First-principles data

| formula | symmetry | case | functional | result | lab value |
|---|---|---|---|---|---|
| Al2VO5 | C2/c | - | r2SCAN+U | density 3.46 g/cc; formation energy with respect to competing phases 321 meV/atom | - |
| Co₂PS₃ | No. 4 | - | DFT (r2SCAN) | G 96 GPa; Young's modulus 232 GPa | - |
| NaScTe₂ | No. 166 | - | DFT (r2SCAN) | bulk modulus 35 GPa | - |
| hexagonal Mn₃Ge | No. 194 | - | DFT (r2SCAN) | bulk modulus 70 GPa | bulk modulus = 65.9 GPa (hexagonal kagome, antiferromagnetic, single crystal, 300 K, resonant ultrasound spectroscopy) |
| MgCdSi2P4 | I-4 | - | AFQMC on cohesion (against r2SCAN) | cohesive energy correction ΔE_coh from AFQMC 0.07 eV atom⁻¹ | - |
| Ba3P6O6N8 | P-3 | - | diffusion Monte Carlo on cohesion (with LDA's fixed nodes, against r2SCAN) | DMC correction to the cohesive energy -0.03 eV atom⁻¹ | - |
| Li2Ba2CeO5 | C2/m | - | hybrid DFT (HSE06) | magnetic moment 0.00 Bohr magnetons per atom | - |
| SrLaNiRuO₆ | No. 7 | double counting: fixed, bands: pbesol, kelvin: 600 | PBEsol+DMFT at 600 K with a fixed double counting, paramagnetic | charge gap of the paramagnetic DMFT solution 0.6 eV; largest long-lived local moment of the paramagnet along a single axis from dynamical mean-field theory 2.16 μ_B; largest equal-time local moment along one axis in DMFT 2.53 μ_B | - |